DFT results

compound  space group  case  theory  remark  result  expt.
CuBa2O2F2  No. 139  -  SevenNet-l3i5 (machine-learned potential)  -  incompressibility 76 GPa  -
Hf4CdC2As  P-6m2  -  SCAN  -  mean density of states in a window of roughly ±0.2 eV centred on EF 0.462 states/eV per atom  -
Ag3CuHf4Ge8  No. 121  -  DFT-r2SCAN  -  cell parameter a 5.401 Å; lattice constant c 18.95 Å; density 10.11 g cm⁻³; mean distance to the closest neighbouring atom 2.699 Å  -
BiTi2Sb3  No. 42  -  DFT-r2SCAN  -  mean density of states in a window of roughly ±0.2 eV centred on EF 0.311 states/eV per atom  -
Ba5Hf4S13  I4/mmm  -  DFT-PBEsol  -  E_f -1.92 eV atom⁻¹  -
ZnCdGeSe4  No. 82  -4.5% biaxial strain in the (001) plane  MACE-MPA-0 (machine-learned potential)  -  E(ε) − E(0) 21.41 meV/atom; avg. in-plane stress (+ = tension) -3.027 GPa  -
Bi2In7  No. 162  -  PET-MAD-S 1.6 (machine-learned potential)  without LO-TO splitting  ω_max(Γ) 98 cm⁻¹  -
PdTe2Br6  No. 2  at 2 GPa  DFT (LDA)  -  mh* (harmonic average over directions) 0.856 mₑ  -
RbF5  I41/amd  -  DFT-r2SCAN  -  effective mass of electrons 0.49 mₑ  -
PtFe3Hf4  No. 47  -  DFT-PBEsol  -  mean density of states in a window of roughly ±0.2 eV centred on EF 0.639 states/eV per atom; spin polarization around the Fermi energy 49.27 %; max. atomic spin moment ms 0.840 Bohr magnetons; magneto-crystalline anisotropy energy per atom (positive values indicate an easy axis) 0.021 meV/atom; Ku 0.210 MJ/m³; orbital moment m_orb of the most strongly magnetic element 0.021 Bohr magnetons  -
MgCo2O4 (magnesium cobaltite)  No. 227  -  DFT-HSE06  -  calculated energy gap 4.17 eV  -
Ta2Nb2VC5  R3m  -0.75% biaxial strain in the (0001) plane  vdW-DF-C09  -  mean density of states in a window of roughly ±0.2 eV centred on EF 0.390 states/eV per atom  -
AlCuMg2S4  No. 121  -  SCAN  doubtful: it includes the strain energy of another functional's geometry  E_f -1.33 eV atom⁻¹  -
PdNi2Cu2In  P3m1  -  SevenNet-l3i5 (machine-learned potential)  -  lowest zone-center optical phonon frequency (negative if imaginary) 75.89 cm⁻¹  -
chalcopyrite cadmium germanium diphosphide  -  +2.4% biaxial strain in the (110) plane  DFT-HSE06  -  photon energy at which the absorption coefficient reaches 10 μm⁻¹ 2.470 eV; reflectivity at 589 nm 31.96 %; optical constant n at 589 nm 3.591; imaginary part of the refractive index at 589 nm 0.190; optical constant n at 193 nm 1.922; imaginary part of the refractive index at 193 nm 2.446  unstrained CdGeP2 (chalcopyrite, I-42d): refractive index = 3.15 (at 10600 nm)
SnGa2MgN4  No. 25  -  TM  doubtful: the cell isn't fully relaxed  volume per atom 12.1 Å^3/atom  -
In4Rh2IrBa  No. 166  -  DFT-PBEsol  -  volume per atom 22.0 Å^3/atom  -
Mo2Co5NiAl4  I4/mmm  -  EAM (force field)  doubtful: it relaxed to a cell whose proportions differ from the given one's by over 8%  incompressibility 110 GPa  -
Pu4BiN3  Pm-3m  -  PET-OMat-S (machine-learned potential)  -  E_f -0.23 eV atom⁻¹  -
Ca2CoZnO2S2  P3m1  -  DFT-r2SCAN  -  photon energy at which the absorption coefficient reaches 10 μm⁻¹ 3.660 eV; reflectivity at 589 nm 14.97 %; optical constant n at 589 nm 2.252; imaginary part of the refractive index at 589 nm 0.138; optical constant n at 193 nm 2.554; imaginary part of the refractive index at 193 nm 1.327  -
C10H2F4O2Se  No. 2  -  DFT (LDA)  -  effective mass of electrons 1.11 mₑ  -
CaC2 (calcium dicarbide)  No. 139  -  GW (G0W0 from PBE)  -  calculated min. direct gap 4.157 eV  -
Pd4NiCuSn2  Pmmm  -  MS-PBEl  doubtful: it includes the strain energy of another functional's geometry  E_f -0.40 eV atom⁻¹  -
IrCuZnGa  I-4m2  +2.4% biaxial strain in the (001) plane, other dimensions held  DFT-r2SCAN  -  mean distance to the closest neighbouring atom 2.676 Å; minimum first-shell distance around Zn 2.676 Å; maximum distance from Zn to its first-shell neighbors 2.767 Å  -
BiCa3ClBr2  No. 123  -  DFT-PBEsol  without LO-TO splitting  ω_max(Γ) 240 cm⁻¹  -
Mo3Ru3Ga2  R3m  +3% biaxial strain in the (0001) plane, other dimensions held  DFT-r2SCAN  -  mean density of states in a window of roughly ±0.2 eV centred on EF 0.335 states/eV per atom; E(ε) − E(0) 43.41 meV/atom; avg. in-plane stress (+ = tension) 14.84 GPa  -
SnAuSb  No. 216  -  PBEsol+D3(BJ)  doubtful: it includes the strain energy of another functional's geometry  total energy with respect to the P-43m structure 4.24 meV/atom  -
ordered In0.5Al0.5N  No. 12  -  DFT (LDA)  -  calculated min. direct gap 1.792 eV  In0.5Al0.5N (alloy, wurtzite, P63mc): optical gap = 2.56 eV (film, sputtered on sapphire, degenerate n-type 10^20-10^21 cm-3, Burstein-Moss shifted)
PdSe2 (palladium diselenide)  No. 205  +1% uniaxial strain along [010]  LDA+SOC  -  volume per atom 18.9 Å^3/atom  unstrained PdSe2 (Pbca): volume = 21.20 Å³/atom (diffraction)
Sn3Cu3Pd4Ni2  No. 156  at 4 GPa  SCAN  -  mean density of states in a window of roughly ±0.4 eV centred on EF 0.447 states/eV per atom  -
Nb3ZrSi2  No. 42  -  SOGGA11  -  mean density of states in a window of roughly ±0.2 eV centred on EF 0.693 states/eV per atom  -
Cr2Y2C3  No. 12  +2% biaxial strain in the (001) plane, other dimensions held  DFT (LDA)  -  mean density of states in a window of roughly ±0.2 eV centred on EF 0.693 states/eV per atom  -